DFT results

| Compound | Symmetry | Case | Functional | Remark | Result | experimental value |
|---|---|---|---|---|---|---|
| RuCo₂Al₃ | P4/mmm, No. 123 | - | DFT (LDA) | - | DOS near E_F (about ±0.2 eV) 0.452 states/eV per atom | - |
| CaMgPt₂Al | I-4m2, No. 119 | (100) facet, 12.3 Å film | v2-sregTM | - | DOS near E_F (about ±0.2 eV) 0.389 states/eV per atom | - |
| MgYAuAg | F-43m, No. 216 | (110) facet, 7.3 Å film | DFT-r2SCAN | - | DOS near E_F (about ±0.2 eV) 0.596 states/eV per atom | - |
| Al₅Se₈ | - | (001) thin film, about 10 Å thick, with S for the outermost Se | DFT-r2SCAN | - | DOS near E_F (about ±0.2 eV) 0.247 states/eV per atom | - |
| SrPd₄Si₄ | I4/m, No. 87 | (100) facet, 8.3 Å film | optB86b-vdW | - | DOS near E_F (about ±0.2 eV) 0.292 states/eV per atom | - |
| MnGe | P6/mmm | - | DFT (LDA) | - | DOS near E_F (about ±0.2 eV) 0.500 states/eV per atom; spin polarization P close to the Fermi level -22.70 %; maximum site-projected spin moment 2.288 μB | MnGe (B20 cubic, P213): ordered moment = 1.83 μB (for Mn, 10 K, neutron powder diffraction) |
| TiAgIn | P6₃/mmc, No. 194 | (11-20) facet, 9.3 Å film | DFT-PBEsol | - | DOS near E_F (about ±0.2 eV) 0.970 states/eV per atom | - |
| Sr₂MnO₃F | P4/nmm, No. 129 | (100) facet, 5.7 Å film | r2SCAN+rVV10 | not the ground state | DOS near E_F (about ±0.2 eV) 0.107 states/eV per atom; spin polarization P close to the Fermi level 100 %; maximum site-projected spin moment 3.417 μB | - |
| NiNb₂S₄Se₂ | C2/m, No. 12 | free-standing 2D crystal, 2 layers | HSE06+D3(BJ) | - | DOS near E_F (about ±0.2 eV) 0.141 states/eV per atom | - |
| Co₃Ag | P-6m2, No. 187 | (11-20) facet, 3.9 Å film | DFT-HSE06 | - | DOS near E_F (about ±0.2 eV) 0.171 states/eV per atom; spin polarization P close to the Fermi level 39.04 %; maximum site-projected spin moment 2.194 μB | - |
| MnFeCoNi | P3m1, No. 156 | (11-20) facet, 4.9 Å film | DFT-PBEsol | doubtful: the cells may differ in a second way, such as a distortion that only some of them made, so their differences needn't come from the stated change | DOS near E_F (about ±0.2 eV) 1.299 states/eV per atom; spin polarization P close to the Fermi level -28.80 %; maximum site-projected spin moment 3.770 μB | - |
| YRh₂B₂C | I4/mmm, No. 139 | - | TM | - | DOS near E_F (about ±0.2 eV) 0.342 states/eV per atom | - |
| NaOsOCl4 | C2/m | sheet, 1 layer | optB88-vdW | - | DOS near E_F (about ±0.2 eV) 0.820 states/eV per atom | - |
| YHfIr₂ | P4/mmm, No. 123 | - | DFT (LDA) | - | DOS near E_F (about ±0.2 eV) 0.649 states/eV per atom; mean Fermi velocity ⟨v_F⟩ 3.650 10⁵ m/s | - |
| Sc₆SbSe₅ | C2/m, No. 12 | (010) facet, 5.8 Å film | DFT-r2SCAN | - | DOS near E_F (about ±0.2 eV) 0.685 states/eV per atom | - |
| SnMoSe₃Te | Pm, No. 6 | free-standing 2D crystal, 1 layer | DFT (LDA) | - | DOS near E_F (about ±0.2 eV) 0.429 states/eV per atom | - |
| RhPd | P-3m1, No. 164 | (10-10) facet, 9.4 Å film | r2SCAN+SOC | - | DOS near E_F (about ±0.2 eV) 1.676 states/eV per atom | - |
| Ba₃CaMg | Cmcm, No. 63 | - | DFT-PBEsol | - | DOS near E_F (about ±0.2 eV) 1.564 states/eV per atom; Hill shear modulus 6.01 GPa; E_VRH 15.41 GPa; Voigt-Reuss-Hill Poisson ratio ν_VRH 0.281; longitudinal sound velocity v_l (polycrystalline) 2.425 km/s; polycrystalline transverse sound velocity 1.339 km/s | - |
| ZrRh₈Sb₂ | Immm, No. 71 | (001) facet, 18.2 Å film | DFT-r2SCAN | - | DOS near E_F (about ±0.2 eV) 0.909 states/eV per atom | - |
| IrB | Cmcm, No. 63 | - | r2SCAN+SOC | - | DOS near E_F (about ±0.2 eV) 0.116 states/eV per atom | - |
| IrCu₈ | I4/mmm, No. 139 | - | DFT-HSE06 | - | DOS near E_F (about ±0.2 eV) 0.269 states/eV per atom | - |
| BaAg₂BSe₄ | I-42m, No. 121 | (100) facet, 17.0 Å film | DFT (LDA) | - | DOS near E_F (about ±0.2 eV) 0.415 states/eV per atom | - |
| SrZrPI | R3m, No. 160 | - | rMS-RPBEl | - | DOS near E_F (about ±0.2 eV) 0.360 states/eV per atom; mean Fermi velocity ⟨v_F⟩ 1.601 10⁵ m/s | - |
| InAl₂C | P6₃/mmc, No. 194 | (10-10) facet, 13.5 Å film | DFT (LDA) | - | DOS near E_F (about ±0.2 eV) 0.236 states/eV per atom | - |